compound & space group & observed & theory & mean atomic volume [A^3/atom] \\
\hline
K2Se & P42/mnm & K2Se (Fm-3m): volume 37.69 Å³/atom (diffraction) & r2SCAN+rVV10 & 45 \\
digadolinium carbide (Gd$_2$C) & R$\bar{3}$m & - & r²SCAN & 24 \\
lead bromide (PbBr$_2$) & P$\bar{3}$m1 & PbBr2 (Pnma): volume 30.34 Å³/atom (diffraction) & HSEsol & 37 \\
Rb3NbSe2S2 & Fmm2 & - & r2SCAN+rVV10 & 34 \\
CoSbO$_4$ & I4$_1$md & - & HSE & 10 \\
lithium vanadyl silicate (Li$_2$VSiO$_5$) & P4/nmm & volume 9.98 Å³/atom (293 K, diffraction) & GGA-PBE & 11 \\
Li3Ta3Pd2Pt4 & Cm & - & r²SCAN & 15 \\
thallium iodide (TlI) & Cmcm & volume 38.86 Å³/atom (diffraction) & r2SCAN+rVV10 & 38 \\
MnSc2TaN4 & Cmcm & - & r²SCAN & 11 \\
KAs$_4$O$_6$I & P6/mmm & volume 18.45 Å³/atom (diffraction) & r2SCAN+rVV10 & 18 \\
Au$_4$PbSrS$_4$ & C2 & - & optB86b-vdW & 24 \\
strontium thioaluminate (SrAl$_2$S$_4$) & I$\bar{4}$ & - & GGA-PBE & 25 \\
manganese(II) iodide (MnI$_2$) & R$\bar{3}$m & - & r2SCAN+rVV10 & 33 \\
ZnCdNCl & Pmm2 & - & r²SCAN & 19 \\
silver tetraiodomercurate (Ag$_2$HgI$_4$) & I$\bar{4}$ & volume 36.01 Å³/atom (diffraction) & HSE06+D3 & 35 \\
Au6SBr2 & Pmm2 & - & r2SCAN+rVV10 & 23 \\